Calculated properties

Task: estimate the PET-OMAD-S+D3(BJ) (machine-learned potential) result for SrScAgSeTe2 (space group Cmcm).
Answer: volume 24.7 A^3/atom

Q: What does r2SCAN meta-GGA give for HfTaSi (space group Fmmm)?
A: The volume is 17.7 A^3/atom.

Task: estimate the MACE-MPA-0 (machine-learned potential) result for Ga (space group Cmcm).
Answer: volume 19.1 A^3/atom
In experiments on it, the volume is 18.68 Å³/atom (257 K, diffraction).

Q: What does GGA-PBEsol give for ordered Sr0.5Ca0.5ZrN2 (space group Imma)?
A: The volume is 13.6 A^3/atom.

Q: What does GGA-PBEsol give for La2Au4Ag3 (space group Fmmm)?
A: The volume is 20.7 A^3/atom.

Q: What does GGA-PBEsol give for AgInSO (space group P2/m)?
A: The volume is 17.3 A^3/atom.

Q: What does r2SCAN meta-GGA give for ordered Pb2CdTe2.5Se0.5 (space group C2/m)?
A: The volume is 31.8 A^3/atom.

Task: estimate the r2SCAN meta-GGA result for Li2CdGeSe3Te (space group Cm).
Answer: volume 26.0 A^3/atom

Task: estimate the r2SCAN meta-GGA result for ordered NbPd2In0.5Ga0.5 (space group Pmmm).
Answer: volume 16.0 A^3/atom

Task: estimate the rVV10 result for SnGe7Te4 (space group Cm).
Answer: volume 30.2 A^3/atom

Q: What does HSE06 hybrid DFT give for Ba2CaRuO6 (space group Fm-3m) (remark: not the ground state)?
A: The volume is 14.4 A^3/atom.

Q: What does PET-OMAD-S+D3(BJ) (machine-learned potential) give for ordered Hf0.8Zr0.2Se2 (space group C2/m)?
A: The volume is 22.5 A^3/atom.

Q: What does SevenNet-l3i5 (machine-learned potential) give for CsK2AsO4 (space group I-42m)?
A: The volume is 21.3 A^3/atom.

Q: What does r2SCAN meta-GGA give for MoMn2Ga (space group Fm-3m) (remark: doubtful)?
A: The volume is 14.4 A^3/atom.

Q: What does HSE06 hybrid DFT give for Ba2CuP2O8 (space group C2/m) (remark: not the ground state)?
A: The volume is 16.1 A^3/atom.

Task: estimate the GGA-PBEsol result for CaVCrB6 (space group Imm2).
Answer: volume 9.3 A^3/atom